DFT results

GGA-PBE predicts that Co3Ni2Si10 (cobalt nickel silicide) [Immm] (-3% isotropic strain within the (100) plane) has an a of 3.882 angstrom, a b-axis length of 5.219 angstrom, a c of 18.47 angstrom, a theoretical density of 5.105 g/cc, an average nearest-neighbor distance ⟨d_NN⟩ of 2.258 angstrom and a d_min(Si–first shell) of 2.240 angstrom.
GGA-PBEsol predicts that AgNO3 [R3c] has an a of 5.091 angstrom, a c of 16.98 angstrom, a theoretical density of 4.441 g/cc and an average nearest-neighbor distance ⟨d_NN⟩ of 1.495 angstrom. Experimentally, it has a = 5.16, c = 16.58 Å (diffraction structure determination). Experimentally, AgNO3 (Pbca) has a density of 4.352 g/cm³ (292 K).
GGA-PBE gives Sr2TiRuO6 [P4/mmm] (at 10 GPa) an a of 3.866 angstrom, a c of 7.804 angstrom, a theoretical density of 5.982 g/cc, an average nearest-neighbor distance ⟨d_NN⟩ of 2.087 angstrom and a ⟨d⟩ from the Ti site to its 6 NNs of 1.929 angstrom.
PBE+D3(BJ) predicts that alpha-SnO (uniaxially strained by +0.8% along [001]) has an a of 3.836 angstrom, a c of 4.786 angstrom, a theoretical density of 6.353 g/cc, an average nearest-neighbor distance ⟨d_NN⟩ of 2.244 angstrom, a d_min(Sn–first shell) of 2.244 angstrom and a distance from Sn to its farthest first-shell neighbor of 2.244 angstrom. As measured, unstrained SnO (romarchite, P4/nmm) has a = 3.79, c = 4.83 Å. As measured, unstrained SnO (tetragonal, P4/nmm) has a density of 6.45 g/cm³ (298 K).
GGA-PBE predicts that BaSb2 (barium antimonide) [P21/m] (uniaxially strained by -1.5% along [010]) has an a of 5.274 angstrom, a b-axis length of 4.393 angstrom, a c of 9.551 angstrom, a theoretical density of 5.826 g/cc, an average nearest-neighbor distance ⟨d_NN⟩ of 3.148 angstrom and a d_min(Ba–first shell) of 3.570 angstrom.
r2SCAN meta-GGA gives ordered Sr0.25Ca0.75Si2 [C222] (uniaxially strained by -3.6% along [010]) an a of 6.187 angstrom, a b-axis length of 13.07 angstrom, a c of 6.197 angstrom, a theoretical density of 2.866 g/cc, an average nearest-neighbor distance ⟨d_NN⟩ of 2.536 angstrom and a d_min(Sr–first shell) of 3.099 angstrom.
GGA-PBE gives TaO2F [P42/mmc] (-3% isotropic strain within the (001) plane) an a of 3.858 angstrom, a c of 7.794 angstrom, a theoretical density of 6.640 g/cc, an average nearest-neighbor distance ⟨d_NN⟩ of 1.934 angstrom, a d_min(O–first shell) of 1.929 angstrom and a distance from O to its farthest first-shell neighbor of 1.949 angstrom.
GGA-PBE gives TaVN2 (tantalum vanadium nitride) [P-6] (uniaxially strained by -0.75% along [0001]) an a of 5.099 angstrom, a c of 5.553 angstrom, a theoretical density of 10.35 g/cc, an average nearest-neighbor distance ⟨d_NN⟩ of 2.047 angstrom, a d_min(N–first shell) of 2.025 angstrom and a distance from N to its farthest first-shell neighbor of 2.122 angstrom.
GGA-PBE gives Pb2SSe [Pmm2] an a of 4.321 angstrom, a b-axis length of 6.115 angstrom, a c of 4.360 angstrom, a theoretical density of 7.574 g/cc and an average nearest-neighbor distance ⟨d_NN⟩ of 2.968 angstrom.
GGA-PBEsol gives ZrWC2 (zirconium tungsten carbide) [P-6m2] (+2% isotropic strain within the (0001) plane) an a of 3.095 angstrom, a c of 5.742 angstrom, a theoretical density of 10.43 g/cc, an average nearest-neighbor distance ⟨d_NN⟩ of 2.252 angstrom, a d_min(Zr–first shell) of 2.381 angstrom and a distance from Zr to its farthest first-shell neighbor of 2.381 angstrom.
GGA-PBE predicts that Ni6GaSn [P-6m2] has an a of 5.214 angstrom, a c of 4.170 angstrom, a theoretical density of 9.144 g/cc, an average nearest-neighbor distance ⟨d_NN⟩ of 2.536 angstrom, a d_min(Ni–first shell) of 2.486 angstrom and a distance from Ni to its farthest first-shell neighbor of 2.728 angstrom.
GGA-PBE predicts that LiAuTe (lithium gold telluride) [Fddd] (uniaxially strained by -3% along [010]) has an a of 10.15 angstrom, a b-axis length of 10.47 angstrom, a c of 12.13 angstrom, a theoretical density of 6.836 g/cc, an average nearest-neighbor distance ⟨d_NN⟩ of 2.679 angstrom and a d_min(Te–first shell) of 2.607 angstrom.
r2SCAN meta-GGA gives Zr2Rh4AlSb [R-3m] (-1% biaxial strain in the (0001) plane) an a of 4.441 angstrom, a c of 23.05 angstrom, a theoretical density of 9.402 g/cc, an average nearest-neighbor distance ⟨d_NN⟩ of 2.654 angstrom, a d_min(Sb–first shell) of 2.866 angstrom and a distance from Sb to its farthest first-shell neighbor of 3.232 angstrom.
GGA-PBE gives Ti2NBr [Pmm2] (-0.75% isotropic strain within the (001) plane) an a of 3.012 angstrom, a b-axis length of 3.119 angstrom, a c of 6.024 angstrom, a theoretical density of 5.565 g/cc, an average nearest-neighbor distance ⟨d_NN⟩ of 2.291 angstrom and a d_min(Br–first shell) of 2.672 angstrom.
GGA-PBE gives Ga5AlAs6 [Cm] an a of 7.057 angstrom, a b-axis length of 12.22 angstrom, a c of 7.056 angstrom, a theoretical density of 4.775 g/cc, an average nearest-neighbor distance ⟨d_NN⟩ of 2.491 angstrom and a conventional unit cell angle β of 109.5 deg.
GGA-PBEsol predicts that NaZnHBr2 [Pmmm] has an a of 3.512 angstrom, a b-axis length of 3.737 angstrom, a c of 7.394 angstrom, a theoretical density of 4.263 g/cc and an average nearest-neighbor distance ⟨d_NN⟩ of 2.401 angstrom.
GGA-PBE predicts that Co2AuGe2 [Pmma] has an a of 5.215 angstrom, a b-axis length of 3.853 angstrom and a c of 7.229 angstrom.
PBE+U gives CrMnP2O8 [P21/m] an a of 4.833 angstrom, a b-axis length of 5.876 angstrom, a c of 9.839 angstrom and a conventional unit cell angle β of 91.70 deg.
rev-vdW-DF2 predicts that MnFeSeTe [Pmm2] has an a of 3.579 angstrom, a b-axis length of 3.603 angstrom, a c of 6.129 angstrom, a theoretical density of 6.667 g/cc and an average nearest-neighbor distance ⟨d_NN⟩ of 2.435 angstrom.
GGA-PBEsol predicts that FeMnPtNi intermetallic [Pmmm] (+3% isotropic strain within the (001) plane) has an a of 3.748 angstrom, a b-axis length of 3.771 angstrom, a c of 3.566 angstrom, a theoretical density of 12.01 g/cc, an average nearest-neighbor distance ⟨d_NN⟩ of 2.587 angstrom and a d_min(Ni–first shell) of 2.587 angstrom.
GGA-PBE gives Ge3Si5C5Sn3 [R3m] (+4.5% biaxial strain in the (0001) plane) an a of 3.754 angstrom, a c of 70.70 angstrom, a theoretical density of 4.472 g/cc, an average nearest-neighbor distance ⟨d_NN⟩ of 2.129 angstrom, a d_min(C–first shell) of 1.896 angstrom and a distance from C to its farthest first-shell neighbor of 2.277 angstrom.
GGA-PBE gives La2Y3LuO9 (lanthanum yttrium lutetium oxide) [Cm] (-2% isotropic strain within the (100) plane) an a of 14.61 angstrom, a b-axis length of 3.512 angstrom, a c of 8.626 angstrom, a theoretical density of 6.575 g/cc, an average nearest-neighbor distance ⟨d_NN⟩ of 2.271 angstrom and a d_min(La–first shell) of 2.300 angstrom.
GGA-PBEsol gives Fe2Co3Ga intermetallic [P4/mmm] an a of 2.826 angstrom, a c of 8.378 angstrom, a theoretical density of 8.893 g/cc, an average nearest-neighbor distance ⟨d_NN⟩ of 2.424 angstrom, a d_min(Ga–first shell) of 2.473 angstrom and a distance from Ga to its farthest first-shell neighbor of 2.473 angstrom.
PBE+U predicts that CsNiMo2O8 (cesium nickel molybdenum oxide) [P-3] has an a of 5.623 angstrom and a c of 8.415 angstrom.